First-principles data

potassium sodium lanthanum bromide KNa2LaBr6 [R3]
functional: HSE06
calculated band gap: 5.81 eV

lead titanium oxide Pb9TiO11 [P4]
functional: HSE06
calculated band gap: 2.41 eV

silver rhodium oxide AgRhO2 [P6_3/mmc]
functional: HSE06
calculated band gap: 2.15 eV
observed: AgRhO2 (R-3m): band gap = 1.7 eV (powder, diffuse reflectance)

ZrRuIrIn intermetallic [F-43m]
functional: HSE06
calculated band gap: 0.00 eV

copper iron indium telluride Cu2FeInTe4 [I-4]
functional: HSE06
calculated band gap: 0.62 eV

Ag2CuPt2O6 [C2/m]
functional: r2SCAN
calculated band gap: 0.65 eV

barium calcium magnesium phosphide BaCaMgP2 [Cmc2_1]
functional: HSE06
calculated band gap: 1.38 eV

BaCaAsH [P6_3mc]
functional: HSE06
calculated band gap: 2.39 eV